With rVV10, we obtain for C3H9ClSn (No. 11) a mean atomic volume of 11.4 Å³/atom. With TM, we obtain for TaP (Cmcm) a mean atomic volume of 14.9 Å³/atom. Calculations on Fe5 Sc4 Zr1 (No. 123) with MACE-MPA-0 (machine-learned potential) yield a mean atomic volume of 15.7 Å³/atom. Calculations on K1 O6 Ru2 Sc1 (No. 123) (at 6 GPa) with r2SCAN meta-GGA yield a mean atomic volume of 11.2 Å³/atom. Calculations on Co1 Pt2 Si3 Ti3 (No. 156) (-2% isotropic strain within the (0001) plane) with DFT (PBEsol) yield a mean atomic volume of 15.7 Å³/atom. With r2SCAN meta-GGA, we obtain for Cu3 O5 Sr2 (No. 65) (+1.6% [100] uniaxial strain) a mean atomic volume of 13.2 Å³/atom. Calculations on Ga2 Gd1 (No. 191) (+2% [1-100] uniaxial strain) with DFT (PBEsol) yield a mean atomic volume of 20.8 Å³/atom. As measured, unstrained Ga2 Gd1 (P6/mmm) has a volume of 21.30 Å³/atom (diffraction). With HSE06 hybrid DFT, we obtain for Cl5 Rb2 Se1 V1 (No. 107) a mean atomic volume of 28.9 Å³/atom. Calculations on Se4 Ti1 Zr1 (No. 10) (-3% [010] uniaxial strain) with DFT-LDA yield a mean atomic volume of 21.2 Å³/atom. Experiment gives unstrained Se4 Ti1 Zr1 (P2/m) a volume of 23.13 Å³/atom (diffraction). With r2SCAN meta-GGA, we obtain for Ru6 Ti5 W1 (No. 65) a mean atomic volume of 14.5 Å³/atom. Calculations on MgZn7O8 (Cm) (+1.6% biaxial strain in the (100) plane) with DFT (PBEsol) yield a mean atomic volume of 12.0 Å³/atom. Calculations on Ag1 Br2 H1 (No. 140) with MACE-MPA-0 (machine-learned potential) yield a mean atomic volume of 21.4 Å³/atom. With EAM (force field), we obtain for Ru (Fm-3m) (-0.5% biaxial strain in the (111) plane) a mean atomic volume of 14.2 Å³/atom. When unstrained Ru (P63/mmc) is measured, the volume is 13.57 Å³/atom (diffraction). With DFT-LDA, we obtain for Co2 Ga1 Ir2 Mn2 Si1 (No. 115) a mean atomic volume of 12.0 Å³/atom. Calculations on triclinic CaGe2O5 (-2.25% isotropic strain within the (001) plane) with PET-OMat-S (machine-learned potential) yield a mean atomic volume of 11.5 Å³/atom. In the lab, unstrained CaGe2O5 (P-1) shows a volume of 11.35 Å³/atom (diffraction). With DFT-LDA, we obtain for NiCuAl2 (P4/mmm) (+1% biaxial strain in the (001) plane) a mean atomic volume of 12.0 Å³/atom.